Simulation summary

In experiments on unstrained ZnS (F-43m), the band gap is 3.7 eV (295 K, optical transmission). According to HSE, zinc-blende ZnS [F-43m] (+4.5% shear strain between [110] and [001]) has a calculated direct gap E_g,dir of 3.236 eV.
According to DD-r2SCANH, AlScN2 [P4/mmm] (+0.8% biaxial strain in the (001) plane) has a calculated direct gap E_g,dir of 1.858 eV.
At the HSE level, Zn2PbSiN4 [Pm] shows a calculated direct gap E_g,dir of 0.385 eV.
At the HSE06+D3(BJ) level, AlIn3S6 [Cm] (+3.6% shear strain between [100] and [010]) (remark: doubtful: the cells may differ in a second way, such as a distortion that only some of them made, so their differences needn't come from the stated change) shows a calculated direct gap E_g,dir of 1.889 eV, a strain-induced change in total energy of 1.291 meV/atom and a shear component of the stress tensor of 1.014 GPa.